First-principles data

compound	symmetry	functional	volume [Å³/atom]	measured
Li2La2Ge3	Cmcm	PBEsol	21.0	volume = 21.55 Å³/atom (200 K, diffraction)